Calculated properties

Q: What does r2SCAN+D3(BJ) give for C8H9N3O2Se2 (space group P-1)?
A: The E_form is -0.04 eV/atom.

In the lab, H8TiN2F6 (P-3m1) shows a volume of 8.39 Å³/atom (diffraction).
Q: What does r2SCAN+D3(BJ) give for H8TiN2F6 (space group P-3m1)?
A: The V/N is 8.1 Å3/atom.